First-principles data

Cr2K3P3S12 in P21/c | GGA-PBE (remark: it relaxed far from the starting structure; in its own antiferromagnetic order) | magnetic moment: 0.0 μB per atom
C15 Co2Zr | r²SCAN | E_form: -0.2 eV per atom; vs measured: formation enthalpy = -107 kJ/mol (298 K, direct synthesis calorimetry)